Simulation summary

monoclinic FeRu (C2/m, no. 12) by SevenNet-l3i5 (machine-learned potential) → formation energy 0.04 eV per atom
NiFe (P4/nmm) by PBE → lattice constant a 2.487 Å, lattice constant c 7.299 Å, density 8.428 g/cm³, mean distance to the nearest neighbour 2.487 Å, shortest distance between two atoms 2.487 Å [experimental value: NiFe (tetrataenite, P4/mmm): density = 8.275 g/cm³ (calculated from cell)]
orthorhombic TiTa (Cmmm, no. 65), (010) facet, 6.9 Å film by RPBE (remark: doubtful: it includes the strain energy of another functional's geometry) → surface energy 2.09 J/m²
orthorhombic antimony selenide, 2D sheet, 1 layer by rev-vdW-DF2 → formation energy -0.15 eV per atom
monoclinic HfZrO4 (HZO) (P2_1/m, no. 11), (010) facet, 5.4 Å film by HSE06@PBE → calculated band gap 4.92 eV
Ni2MnGa, (100)-oriented film, about 8 Å thick ({110} on the underlying tetragonal axes), with Re for the outermost Mn by PBEsol → work function 4.99 eV
triclinic Al3InB2N6 (P1, no. 1) by PET-OMat-S (machine-learned potential) → transverse speed of sound in a polycrystal 5.596 km/s, elastic Debye temperature 871.6 K
rhombohedral NaYS2 (sodium yttrium sulfide) (R-3m, no. 166) by PBE0@PBE → calculated band gap 4.02 eV [experimental value: NaYS2 (R-3m): optical gap = 4.01 eV (at room temperature, from photoluminescence excitation spectra, on an Eu-doped single crystal)]